At the SevenNet-l3i5 (machine-learned potential) level, MgTaNi2 (space group #123) shows an elastic constant C44 of 35.37 GPa, a Poisson's ratio (Hill average) of 0.347, a longitudinal speed of sound in a polycrystal of 4.058 km/s, a transverse speed of sound in a polycrystal of 1.962 km/s and an elastic Debye temperature of 266.8 K.

According to HSE06, Al5P2Sb3 (space group #44) has a calculated band gap of 1.32 eV.

At the PBEsol level, CdZnSi2SbP3 (space group #1) shows a lowest optical phonon at the zone centre (negative if imaginary) of 64.53 cm⁻¹.

At the SevenNet-0+D3(BJ) (machine-learned potential) level, Be4IrAl (space group F-43m) shows a volume of 9.3 Å³/atom.

At the PET-MAD-S 1.6 (machine-learned potential) level, Sr6AgN (space group C2/m) (remark: without LO-TO splitting) shows a highest zone-center phonon frequency of 276 cm-1.

According to PBEsol, MgCd2Zn3S6 (space group #156) has an elastic Debye temperature of 286.9 K.

At the PBEsol level, Mg6TeS4Se (space group Cm) shows a hole mass (harmonic mean over directions) of 0.751 m_e, a shear modulus (Hill average) of 15.72 GPa, a Young's modulus (Hill average) of 42.79 GPa, a Poisson's ratio (Hill average) of 0.361 and a longitudinal speed of sound in a polycrystal of 5.178 km/s.

According to r2SCAN, Na2BaSrSb2 (space group #115) (with the lattice vectors of Na2BaSrAs2) has a calculated band gap of 1.51 eV.

At the r2SCAN level, calcium carbonate (space group #12) shows a volume of 11.8 Å³/atom. Experiment gives CaCO3 (R-3c) a volume of 12.26 Å³/atom (diffraction).

At the mBEEF level, Rh2In2Sn (space group #164) shows a calculated band gap of 0.00 eV.

At the HSE06+D3(BJ) level, InGaS2 (space group #160) ((0001) plane strained biaxially by -1%) shows a calculated band gap of 2.22 eV.

At the HSE12s level, full-Heusler MnCo2Al (remark: doubtful; without LO-TO splitting) shows a highest zone-center phonon frequency of 270 cm-1.